Computed values

| Compound | Symmetry | System | Functional | Remark | Volume [Å3/atom] | observed |
|---|---|---|---|---|---|---|
| Au2 Sn1 Sr1 | R$\bar{3}$m | - | r²SCAN | - | 26 | - |
| Ca3 Lu2 Rh6 Y1 | Cmmm | - | GGA-PBEsol | - | 19 | - |
| Cd1 La1 Lu1 O6 Si1 | R3 | - | WC | - | 12 | - |
| Cu2 Pt1 Ti1 | P4/mmm | - | r²SCAN | - | 14 | - |
| O1 Sc6 | P$\bar{3}$1m | - | AM05 | - | 20 | - |
| zinc-blende SiGe | F-43m | +1.2% uniaxial strain along [001] | Tersoff (force field) | - | 21 | - |
| Ca1 La2 Zn1 | P4/mmm | - | MS-PBEl | - | 34 | - |
| In3BN2P2 | P-4m2 | -1.5% biaxial strain in the (001) plane | HISS+SOC | - | 16 | - |
| Ba1 Li2 O4 Zr1 | I$\bar{4}$2m | - | HSE | - | 14 | - |
| Ga2 P2 Sr1 | R$\bar{3}$m | - | PET-MAD-S 1.6 (machine-learned potential) | - | 22 | - |
| Ba2 La1 O6 Ru1 | P$\bar{1}$ | - | HSE | not the ground state | 16 | volume = 15.59 Å³/atom (diffraction) |
| Al3 Ga3 In1 P4 Sb3 | Cm | +1.5% equibiaxial strain in (001) | r²SCAN | - | 25 | - |
| Pd3 Pt1 | I4/mmm | - | PET-MAD-S 1.6 (machine-learned potential) | - | 15 | - |
| FeCr2S4 | C2/m | -1.6% biaxial strain in the (001) plane | GGA-PBEsol | - | 13 | unstrained FeCr2S4 (Fd-3m): volume = 17.83 Å³/atom (diffraction) |
| Ga2 In3 N8 Sc3 | P2/m | -2.4% equibiaxial strain in (010) | GGA-PBEsol | - | 11 | - |
| Ca1 Mg1 N2 Rh2 | Fmmm | - | HISS | - | 14 | - |
| MoP | P-6m2 | -3% biaxial strain in the (11-20) plane | HSE03 | - | 14 | unstrained MoP (P-6m2): volume = 14.35 Å³/atom (diffraction) |
| Br3 Ca3 P1 | Pm$\bar{3}$m | - | r2SCAN+D3(BJ) | - | 28 | - |
| Pd7Ni | Fm-3m | - | MACE-MPA-0 (machine-learned potential) | - | 15 | - |
| Be5 Cd1 Te6 | P31m | - | GGA-PBEsol | - | 24 | - |
| Al2PNbO8 | Cmmm | - | SevenNet-l3i5 (machine-learned potential) | - | 9 | - |
| GaAl3N4 | P-43m | - | vdW-DF2 | - | 11 | - |
| NaPS | P21/m | - | DFT-LDA | - | 21 | - |
| Ag2 Ga2 La1 Sr1 | P$\bar{3}$m1 | - | r²SCAN | - | 25 | - |